Computed values

Within GGA-PBEsol, HfMoSi2 (space group Pmm2) is found to have a volume per atom of 15.8 Å³ per atom.
Na3In (space group I4/mmm) (pressurized to 6 GPa) was studied in GGA-PBEsol, where its volume per atom equals 22.6 Å³ per atom.
Within DFT-LDA, ordered ZnSn0.5Ge0.5O3 (space group R3) (ε_biax = -2.4% in the (0001) plane) is found to have a volume per atom of 10.0 Å³ per atom.
ordered Mg0.5Zn0.5O (space group P4/mmm) was studied in r2SCAN meta-GGA, where its volume per atom equals 9.5 Å³ per atom.
PbMgSSe (space group Pmm2) was studied in GGA-PBEsol, where its volume per atom equals 30.0 Å³ per atom.
Within WC, ZrSi3O8 (space group R3m) (pressurized to 2 GPa) is found to have a volume per atom of 19.9 Å³ per atom.
Within GGA-PBE, BaPbZnO3 (space group Imm2) (pressurized to 2.5 GPa) is found to have a volume per atom of 16.8 Å³ per atom.
In the lab, AlPS4 (P222) shows a volume of 23.99 Å³/atom (diffraction). AlPS4 (space group P-42c) was studied in PBE+D3(BJ), where its volume per atom equals 23.3 Å³ per atom.
Within SevenNet-l3i5 (machine-learned potential), InAlO3 (space group Cm) (uniaxially strained by -0.75% along [001]) is found to have a volume per atom of 11.8 Å³ per atom.
Sr2TiIrS6 (space group I4/m) (pressurized to 6 GPa) was studied in PET-OMat-S (machine-learned potential), where its volume per atom equals 19.6 Å³ per atom.
Within DFT-LDA, ZrTiPb2 (space group Pmma) (+1% uniaxial strain along [100]) is found to have a volume per atom of 21.4 Å³ per atom.
Pb2AsNbO6 (space group Amm2) was studied in MACE-MPA-0 (machine-learned potential) (remark: doubtful: it relaxed to a cell whose proportions differ from the given one's by over 8%), where its volume per atom equals 15.7 Å³ per atom.
Measurements on FeB4 (Pnnm) find a volume of 7.28 Å³/atom (diffraction). FeB4 (space group Pnnm) was studied in PET-MAD-S 1.6 (machine-learned potential), where its volume per atom equals 7.1 Å³ per atom.
Within GGA-PBEsol, Sn3S2Se (space group P-3m1) (uniaxially strained by +1% along [11-20]) is found to have a volume per atom of 24.6 Å³ per atom.
Within Tersoff (force field), GeSi3 (space group P3m1) (at 1 GPa) is found to have a volume per atom of 20.4 Å³ per atom.
Within GGA-PBEsol, ordered Ta0.5Nb0.5SF2 (space group P4/mmm) (uniaxially strained by -1% along [100]) is found to have a volume per atom of 19.0 Å³ per atom.
Within GGA-PBEsol, Ni4HgGe (space group P-6m2) is found to have a volume per atom of 12.6 Å³ per atom.
NbW2C3 (space group P-6m2) (ordered, space group P3m1, 33% unlike pairs) was studied in PET-OMat-S (machine-learned potential), where its volume per atom equals 12.6 Å³ per atom.
Si2GeC (space group P63mc) (ε_biax = +3% in the (0001) plane) was studied in DFT-LDA, where its volume per atom equals 15.4 Å³ per atom.
WGeSi2O8 (space group P3m1) was studied in r2SCAN meta-GGA, where its volume per atom equals 21.4 Å³ per atom.
Within GGA-PBEsol, Ta2TiW2C5 (space group C2/m) is found to have a volume per atom of 10.5 Å³ per atom.
As measured, unstrained PdH (Fm-3m) has a volume of 8.12 Å³/atom (diffraction). rock-salt PdH (ε_biax = +0.8% in the (001) plane) was studied in r2SCAN meta-GGA, where its volume per atom equals 8.7 Å³ per atom.
TaNbCN (space group Cm) was studied in GGA-PBEsol, where its volume per atom equals 10.7 Å³ per atom.
InGaN2 (space group Cm) (+0.8% uniaxial strain along [100]) was studied in GFN1-xTB (tight binding), where its volume per atom equals 15.0 Å³ per atom.